First-principles data

When Ga3B3As2N4 (Cm) is calculated with GGA-PBEsol (remark: doubtful), the reciprocal of the direction-averaged inverse hole effective mass is 0.958 m0.
When the (110) surface of TiCu2Al (P4mm) (10.3 Å film) is calculated with PW91 (remark: doubtful: it includes the strain energy of another functional's geometry), the surface energy γ is 1.47 J m-2.
When neutral Al on the P site (AlP) (site 7 of 7) in GaAl6P7 (Cm) (relative to the pure elements, supercell of 42 atoms) is calculated with GGA-PBEsol, the defect formation energy is 4.34 eV.
We ran GGA-PBE on YIn2Ga9N12 (P1) and found that its unit-cell parameter a is 6.323 angstrom, its length of lattice vector b is 6.677 angstrom and its lattice parameter c is 8.539 angstrom.
When neutral interstitial Te (Te_{i}) in PtNiTe2 (R3m) (28 atoms per supercell) is calculated with PBE+D3(BJ), the largest displacement of a host atom is 2.264 angstrom.
We ran PBE0@PBE on Ir2SbAsS2(0 0 1) surface (P21) (5.9 Å slab) and found that its electron affinity (EA) is 4.12 eV.
When Cu2Sb-type MnAlGe (P4/nmm) is calculated with LDA, the electronic DOS in a window of about ±0.4 eV centered on the Fermi energy is 0.570 states/eV per atom, the spin polarisation near the Fermi level is -41.35 % and the maximum spin magnetic moment on a single atom is 1.675 μB. As measured, MnAlGe (P4/nmm) has an ordered moment of 1.4 μB (powder, for Mn, neutron diffraction).
We ran GGA-PBE on Bi2O2Te(1 0 1) surface (I4/mmm) (7.6 Å slab) (remark: doubtful: it includes the strain energy of another functional's geometry) and found that its surface energy γ is 0.37 J m-2.
When ZrMo3Te8 (Pm) is calculated with optB88-vdW (remark: doubtful: it includes the strain energy of another functional's geometry), the ΔH_f is -0.29 eV/atom.
When Co2NiSi6(10-10) surface (P-3m1) (6.5 Å slab) is calculated with PET-MAD-S 1.6 (machine-learned potential), the surface energy γ is 2.00 J m-2.
When ordered GeS0.5Te0.25Se0.25 (Pm) is calculated with optB86b-vdW (remark: doubtful), the electron effective mass m* is 0.24 m0.
When GaAl2NAs2(1 0 0) surface (Imm2) (5.7 Å slab) is calculated with r2SCAN+D3(BJ), the electron affinity (EA) is 4.50 eV.
When Fe2SnGe (P-6m2) is calculated with PET-OMat-S (machine-learned potential), the C44 is 55.69 GPa.
When a substitutional Bi impurity at the Mo site (BiMo) in ordered W0.5Mo0.5Se2 (P-1) (1 of 4 replaced) is calculated with PBE+D3(BJ), the unit-cell parameter a is 3.370 angstrom, the length of lattice vector b is 5.865 angstrom, the lattice parameter c is 13.06 angstrom, the mean dopant-site bond length (CN = 6) is 2.758 angstrom and the volume change per atom is 5.067 %.
We ran GFN1-xTB (tight binding) on ordered Ge2.5Si1.5C (Cm) and found that its electronic DOS in a window of about ±0.4 eV centered on the Fermi energy is 0.103 states/eV per atom, its Hill-averaged shear modulus G_H is 44.96 GPa, its E_Hill is 115.6 GPa and its isotropic Poisson ratio (VRH) is 0.286.
When α-Ga2O3(10-11) surface (R-3c) (4.1 Å slab) is calculated with GGA-PBE, the theoretical band gap is 2.33 eV. Measurements on bulk Ga2O3 (α, corundum, R-3c) find a band gap of 5.1 eV.
We ran HSE06 on a substitutional Si impurity at the Sb site (SiSb) in a sheet of BiSbSeTe2 (1 of 4 replaced) and found that its maximum spin magnetic moment on a single atom is 0.159 μB.
We ran r2SCAN+D3(BJ) on an ultrathin sheet of ScCl3 (R-3) (1-layer-thick film) and found that its electron effective mass m* is 2.25 m0.
We ran GGA-PBE on ordered ZnS0.5Te0.5(11-20) surface (R3m) (4.0 Å slab) (remark: doubtful: it includes the strain energy of another functional's geometry) and found that its surface energy γ is 0.13 J m-2.
When InGa2P3(1 0 0) surface (I-4m2) (3.9 Å slab) is calculated with GGA-PBEsol, the average distance from each atom to its closest neighbor is 2.322 angstrom, the slab thickness between the outermost nuclei is 4.365 angstrom and the minimum atomic pair distance r_min is 2.272 angstrom.
We ran PBE+D3(BJ) on claudetite (As2O3) (P21/c) and found that its mean As–neighbor distance (3 nearest neighbors) is 1.840 angstrom.
We ran GGA-PBE on a substitutional As impurity at the P site (AsP) in zinc-blende GaP (1 of 16 replaced) and found that its unit-cell parameter a is 5.518 angstrom, its mean dopant-site bond length (CN = 4) is 2.456 angstrom and its volume change per atom is 0.823 %.
We ran GGA-PBEsol on Mn substituting for Fe in a sheet of H2FeO2 (1 in 7) (remark: doubtful: the cells may differ in a second way, such as a distortion that only some of them made, so their differences needn't come from the stated change) and found that its ionization energy is 1.65 eV.
When ZrCoH3(0 1 0) surface (Cmcm) (20.6 Å slab) is calculated with GGA-PBEsol, the E_vac − E_F is 4.81 eV.
We ran PBE0@PBE on the (100) surface of Ge4S3Se5 (C2) (10.2 Å film) and found that its ionization energy is 6.63 eV.
We ran PBE+rVV10L on wurtzite AlP (remark: doubtful: it includes the strain energy of another functional's geometry) and found that its ΔH_f is -0.60 eV/atom. Experiment gives AlP (F-43m) a formation enthalpy of -39.3 kcal/mol, or -0.852 eV/atom (298 K).
When Au2S3(0 1 0) surface (Fdd2) (7.1 Å slab) is calculated with PBE+D4, the theoretical E_g^dir is 0.534 eV.
We ran GGA-PBEsol on ordered AlAs0.25P0.25Sb0.5 (P-42m) and found that its density is 3.757 g/cm^3, its average distance from each atom to its closest neighbor is 2.486 angstrom, its mean As–neighbor distance (4 nearest neighbors) is 2.497 angstrom and its mean P–neighbor distance (4 nearest neighbors) is 2.428 angstrom.
When NbMo3S5Se3 (P3m1) is calculated with PBE+D3(BJ), the electronic DOS in a window of about ±0.4 eV centered on the Fermi energy is 0.203 states/eV per atom.
When Al (Fm-3m) is calculated with WC, the electronic DOS in a window of about ±0.2 eV centered on the Fermi energy is 0.393 states/eV per atom and the average band velocity magnitude at E_F is 14.96 10⁵ m/s.
We ran GGA-PBE on a (111)-oriented slab of YIn3 (approximately 11 Å thick, with Pb on the outermost In sites) and found that its E_vac − E_F is 3.68 eV.
We ran GGA-PBE on In3Al2AsSb4 (Cm) and found that its unit-cell parameter a is 14.96 angstrom, its length of lattice vector b is 4.506 angstrom, its lattice parameter c is 11.04 angstrom, its density is 4.938 g/cm^3, its average distance from each atom to its closest neighbor is 2.688 angstrom and its interaxial angle β in the conventional cell is 119.8 degrees.